First-principles data

1. Rb2KIn3Sb2 [No. 166]: MACE-MPA-0 (machine-learned potential) (remark: without LO-TO splitting) highest optical phonon frequency at Γ 142 cm-1
2. CrRh6Au [No. 123]: DFT-r2SCAN (remark: without LO-TO splitting) highest optical phonon frequency at Γ 248 cm-1
3. CS2 [P42/mnm], at 3 GPa: PET-MAD-S 1.6+D3(BJ) (machine-learned potential) (remark: without LO-TO splitting) highest optical phonon frequency at Γ 1534 cm-1 [measured: CS2 (Cmce) at ambient pressure: highest zone-centre phonon 1530 cm⁻¹ (ATR infrared)]
4. La2Ir3CuGa4 [No. 115]: PET-OMat-S (machine-learned potential) (remark: without LO-TO splitting) highest optical phonon frequency at Γ 217 cm-1
5. SrBiFeNbO6 [No. 146]: PET-OMat-S (machine-learned potential) (remark: without LO-TO splitting) highest optical phonon frequency at Γ 718 cm-1
6. Ga3PBiSb [P3m1]: DFT (LDA) (remark: without LO-TO splitting) highest optical phonon frequency at Γ 339 cm-1
7. Fe14CoCd [Cmmm]: PET-OMat-S (machine-learned potential) (remark: without LO-TO splitting) highest optical phonon frequency at Γ 347 cm-1
8. Ag6Si [P4/mmm]: BEEF-vdW (remark: without LO-TO splitting) highest optical phonon frequency at Γ 251 cm-1
9. ReO3 [P6/mmm]: DFT-HSE06 (remark: without LO-TO splitting) highest optical phonon frequency at Γ 910 cm-1
10. gamma-ZrH [No. 131], +1.6% biaxial strain in the (001) plane: PET-MAD-S 1.6 (machine-learned potential) (remark: without LO-TO splitting) highest optical phonon frequency at Γ 1401 cm-1
11. In2Ge [No. 225]: PET-MAD-S 1.6 (machine-learned potential) (remark: without LO-TO splitting) highest optical phonon frequency at Γ 119 cm-1
12. beta-BaCu2S2, +3.6% shear strain between [001] and [100]: DFT-PBEsol (remark: without LO-TO splitting) highest optical phonon frequency at Γ 303 cm-1
13. Au2Ag6As [No. 71]: PET-OMAD-S (machine-learned potential) (remark: without LO-TO splitting) highest optical phonon frequency at Γ 154 cm-1
14. Co3Au3Sn2 [No. 115]: MACE-MPA-0 (machine-learned potential) (remark: without LO-TO splitting) highest optical phonon frequency at Γ 182 cm-1
15. UCo4Sn [F-43m]: DFT-r2SCAN (remark: without LO-TO splitting) highest optical phonon frequency at Γ 347 cm-1
16. LiO2Cl [No. 63]: SevenNet-0 (machine-learned potential) (remark: doubtful: it relaxed to a cell whose proportions differ from the given one's by over 8%; without LO-TO splitting) highest optical phonon frequency at Γ 786 cm-1
17. Zr3Bi2Sb [No. 63]: DFT-PBEsol (remark: without LO-TO splitting) highest optical phonon frequency at Γ 207 cm-1
18. C8H8BrNO2 [No. 4], at 2 GPa: r²SCAN+D3(BJ) (remark: without LO-TO splitting) highest optical phonon frequency at Γ 3621 cm-1
19. RbKPb2P2 [No. 156]: PET-MAD-S 1.6 (machine-learned potential) (remark: without LO-TO splitting) highest optical phonon frequency at Γ 274 cm-1
20. ordered BaSi0.25Ge0.75 [No. 8]: DFT-PBEsol (remark: without LO-TO splitting) highest optical phonon frequency at Γ 268 cm-1
21. RuPt [P4/mmm], +1.12% shear strain between [001] and [100]: DFT-PBEsol (remark: without LO-TO splitting) highest optical phonon frequency at Γ 214 cm-1
22. LuMoO4 [I41/amd]: MACE-MPA-0 (machine-learned potential) (remark: without LO-TO splitting) highest optical phonon frequency at Γ 831 cm-1
23. Rh7Zn [No. 225]: DFT-HSE06 (remark: without LO-TO splitting) highest optical phonon frequency at Γ 258 cm-1
24. C22F14 [C2/m], at 4 GPa: rVV10 (remark: without LO-TO splitting) highest optical phonon frequency at Γ 2259 cm-1
25. MgPbZn2Te4 [Amm2]: PET-MAD-S 1.6 (machine-learned potential) (remark: without LO-TO splitting) highest optical phonon frequency at Γ 259 cm-1
26. Cd2CoPtN [No. 123]: DFT-PBEsol (remark: without LO-TO splitting) highest optical phonon frequency at Γ 932 cm-1
27. gamma-brass Cu9In4, at 2.5 GPa: DFT-PBEsol (remark: without LO-TO splitting) highest optical phonon frequency at Γ 243 cm-1
28. LaPbBi2 [No. 123]: DFT-PBEsol (remark: without LO-TO splitting) highest optical phonon frequency at Γ 112 cm-1
29. Cu4PtAl5 [No. 123]: DFT-HSE06 (remark: without LO-TO splitting) highest optical phonon frequency at Γ 365 cm-1
30. ordered ZnS0.2Te0.8 [No. 82]: Stillinger-Weber (force field) (remark: without LO-TO splitting) highest optical phonon frequency at Γ 413 cm-1
31. HgZnSSe [No. 160]: PET-MAD-S 1.6 (machine-learned potential) (remark: without LO-TO splitting) highest optical phonon frequency at Γ 291 cm-1
32. Ir2PbB2 [No. 139]: PET-OMAD-S (machine-learned potential) (remark: without LO-TO splitting) highest optical phonon frequency at Γ 671 cm-1